We ran r²SCAN on B20 nickel monosilicide (space group P213, No. 198) and found that its enthalpy of formation is -0.4 eV per atom. Experimentally, NiSi (Pnma) has a formation enthalpy of -20.6 kcal/mol (298 K).

We ran r²SCAN on Li3AlF6 (space group C2/m) and found that its density ρ is 2.83 g cm⁻³, its ΔE vs. competing phases is 48 meV per atom and its cohesive energy is 4.79 eV per atom.

We ran r²SCAN on Ru7C (space group P-6m2) (no spin) and found that its enthalpy of formation is 0.2 eV per atom.

We ran HSE06 on MgSb2S4 (space group Pbam) and found that its calculated Eg^dir is 2.26 eV.

When trigonal ordered Co2Ge0.5Si0.5 (space group P3m1, No. 156) is calculated with r²SCAN, the enthalpy of formation is -0.1 eV per atom.

We ran r²SCAN on Cs2AgScF6 (space group Fm-3m) and found that its bulk modulus is 49 GPa.

We ran r²SCAN on tetragonal MoGd2O5 (space group P42/m, No. 84) and found that its density ρ is 7.39 g cm⁻³, its ΔE vs. competing phases is 71 meV per atom and its cohesive energy is 6.60 eV per atom.

We ran r²SCAN+rVV10 on triclinic HfPtTeSe6 (space group P1, No. 1) and found that its enthalpy of formation is -0.6 eV per atom.

We ran r²SCAN+rVV10 on the (211) surface of zinc-blende HgSe (space group F-43m) and found that its surface energy σ is 0.3 J/m^2.

When Mn2TiSi (space group Fm-3m) (double counting: fixed, bands: pbesol, kelvin: 600) is calculated with PBEsol+DMFT at 600 K with a fixed double counting, paramagnetic, the paramagnetic DMFT band gap is 0.0 eV, the DFT+DMFT mass enhancement factor is 1.94, the Sommerfeld coefficient γ per formula unit from DMFT is 26.3 mJ/(mol K²), the largest long-lived local moment along one axis in paramagnetic DMFT is 0.84 Bohr magnetons and the maximum root-mean-square z component of the instantaneous local moment in DMFT is 2.06 Bohr magnetons.

We ran r²SCAN on ScHf3N5 (space group P-1) and found that its density ρ is 9.42 g cm⁻³, its ΔE vs. competing phases is 27 meV per atom and its cohesive energy is 7.15 eV per atom.

When a (010)-oriented surface of orthorhombic Pd5CoSiB (space group Pmc21, No. 26) is calculated with r²SCAN, the surface energy σ is 1.6 J/m^2.

When monoclinic ordered Na0.5Li1.5HgO2 (space group Pm, No. 6) is calculated with r²SCAN, the net spin moment is 0.0 μB per atom.

When rock-salt HfN (space group Fm-3m) is calculated with r²SCAN, the V/N is 12 Å³ per atom. In the lab, HfN (Fm-3m) shows a volume of 11.53 Å³/atom (diffraction).

We ran r²SCAN on orthorhombic GaMn5N2 (space group Cmcm, No. 63) and found that its calculated energy gap is 0.0 eV.

When a (010)-oriented surface of orthorhombic Th2SrH6 (space group Immm, No. 71) is calculated with r²SCAN, the surface energy σ is 0.9 J/m^2.

We ran r²SCAN on orthorhombic CuCoVTiCa (space group Cmcm, No. 63) and found that its density ρ is 4.72 g cm⁻³, its ΔE vs. competing phases is 211 meV per atom, its cohesive energy is 4.01 eV per atom and its density of states at the Fermi level is 0.76 per eV per atom.

We ran r²SCANh on tetragonal WMg2H8 (space group I-42m, No. 121) and found that its net spin moment is 0.0 μB per atom.

When monoclinic InZn4P5 (space group P2/m, No. 10) is calculated with r²SCAN+rVV10, the net spin moment is 0.0 μB per atom.

We ran r²SCAN+rVV10 on Cr9Te (space group P4/nmm) and found that its density ρ is 6.30 g cm⁻³, its ΔE vs. competing phases is 94 meV per atom, its cohesive energy is 3.61 eV per atom and its density of states at the Fermi level is 0.04 per eV per atom.

We ran a learned potential, on a structure that the potential relaxed and DFT didn't on orthorhombic MoNi2O5 (space group Pnma, No. 62) and found that its mean atomic volume of the structure optimised with a machine-learned potential and not with DFT is 12.38 Å³ per atom, its MLFF formation energy E_form of the MLFF-optimised structure without DFT re-optimisation is -1.502 eV per atom and its ML-potential decomposition energy (negative if stable, structure relaxed by the potential and not by DFT) is 150 meV per atom.

When SnS2 (space group P42/nmc) is calculated with r²SCAN+rVV10, the enthalpy of formation is -0.4 eV per atom. When SnS2 (P-3m1) is measured, the formation enthalpy is -40 kcal/mol (298 K).

When the (110) surface of WO3 (space group P-421c) is calculated with r²SCAN+rVV10, the surface energy σ is 1.1 J/m^2.

When monoclinic MoZn2SiN4 (space group Pc, No. 7) is calculated with r²SCAN, the density ρ is 6.23 g cm⁻³, the ΔE vs. competing phases is 39 meV per atom and the cohesive energy is 4.71 eV per atom.